Computed values

[HSE06] Ag2CdSiTe2Se2 [C2]: theoretical least direct gap = 1.57 eV, theoretical band gap with spin-orbit coupling = 1.41 eV
[HSE06] CaYBiSe4 [Pnma]: theoretical least direct gap = 2.41 eV, theoretical band gap with spin-orbit coupling = 1.77 eV
[r²SCAN] Ag1 Cu1 Si1 Te4 Zn1 [I4̄]: theoretical least direct gap = 1.06 eV
[HSE06] Br8 Cd1 Tl2 [C2/m]: theoretical least direct gap = 2.09 eV, theoretical band gap with spin-orbit coupling = 1.97 eV
[HSE06] Rh1 Sb1 Se1 [P2₁3]: theoretical least direct gap = 1.56 eV, density = 8.54 g/cm³, energy above competing phases = -137 meV/atom; vs measured: density 8.56 g/cm³ (pyrite type, 298 K, ordered, X-ray density)
[HSE06] Cs2Ag2ZrTe4 [C222]: theoretical least direct gap = 2.41 eV, density = 5.25 g/cm³, energy above competing phases = -53 meV/atom
[HSE06] La8 N14 O1 Si5 [P1̄]: theoretical least direct gap = 3.40 eV, theoretical band gap with spin-orbit coupling = 3.40 eV
[HSE06+D3] ordered NaIn₀.₅Al₀.₅Te₂ [I4̄]: theoretical least direct gap = 2.57 eV, theoretical band gap with spin-orbit coupling = 2.39 eV, density = 4.44 g/cm³, energy above competing phases = 57 meV/atom
[HSE06] Cu1 Gd2 K1 Se4 [Cmcm]: theoretical least direct gap = 1.86 eV
[HSE06] Al1 Cu1 S1 Te1 [Cc]: theoretical least direct gap = 2.49 eV, theoretical band gap with spin-orbit coupling = 2.43 eV
[r2SCAN+rVV10] Ag2 Se4 W1 [I4̄2m]: theoretical least direct gap = 1.48 eV
[HSE06] O4 Sn1 V1 [Cmmm]: theoretical least direct gap = 2.90 eV, density = 5.98 g/cm³, energy above competing phases = 34 meV/atom
[HSE06] K2AgAs [Cmcm]: theoretical least direct gap = 1.97 eV, theoretical band gap with spin-orbit coupling = 1.80 eV
[PBEsol] chalcopyrite CuGaTe₂: theoretical least direct gap = 0.34 eV, theoretical band gap with spin-orbit coupling = 0.14 eV; vs measured: band gap 1.2 eV, band gap 1.23 eV (chalcopyrite)
[HSE06] CaSn4Te5 [R-3m]: theoretical least direct gap = 0.59 eV
[HSE06] ordered Hg₀.₂Cd₀.₈Te [I4̄]: theoretical least direct gap = 1.24 eV, theoretical band gap with spin-orbit coupling = 0.93 eV; vs measured: Hg0.2Cd0.8Te (alloy, F-43m): band gap 1.05 eV (300 K, optical transmission)
[HSE06] Hg3 I4 Te1 [Cc]: theoretical least direct gap = 2.16 eV, theoretical band gap with spin-orbit coupling = 1.84 eV
[HSE06] Nb1 O8 P2 Rb1 [C2/m]: theoretical least direct gap = 4.41 eV, density = 3.10 g/cm³, energy above competing phases = -13 meV/atom
[HSEsol] Ge1 Mg1 O6 Te1 [P4₂nm]: theoretical least direct gap = 3.38 eV, density = 5.90 g/cm³, energy above competing phases = 5 meV/atom
[HSE06] Bi1 Ca2 O6 V1 [Cmc2₁]: theoretical least direct gap = 4.13 eV, theoretical band gap with spin-orbit coupling = 3.98 eV
[HSE06] Ga1 O4 Ta1 [C2/m]: theoretical least direct gap = 6.12 eV
[HSE06] Br3 Gd1 I3 Na3 [R3]: theoretical least direct gap = 4.36 eV
[HSE06] Be2 Se3 Zn1 [Cc]: theoretical least direct gap = 3.83 eV
[HSE06] Mg1 O3 Sb1 [R3]: theoretical least direct gap = 3.11 eV
[HSE06] BaAs2 [Pc]: theoretical least direct gap = 0.93 eV
[HSE06] La2MgGeO6 [R-3]: theoretical least direct gap = 6.24 eV, density = 6.69 g/cm³, energy above competing phases = 3 meV/atom
[HSE06] spinel La₂CdSe₄: theoretical least direct gap = 1.43 eV, theoretical band gap with spin-orbit coupling = 1.29 eV
[r2SCAN+U+rVV10] Fe1 O6 Sb1 V1 [P4₂nm]: theoretical least direct gap = 1.67 eV
[HSE06] In2TeSe2 [Cc]: theoretical least direct gap = 0.96 eV, theoretical band gap with spin-orbit coupling = 0.90 eV
[HSE06] rhombohedral ErOF (remark: 4f levels left out): theoretical least direct gap = 6.86 eV, theoretical band gap with spin-orbit coupling = 6.83 eV
[HSE06] Ag1 Al1 Mg2 Se4 [I4̄2m]: theoretical least direct gap = 2.95 eV
[HSE06] O6 Se2 Ti1 [P2₁/c]: theoretical least direct gap = 4.03 eV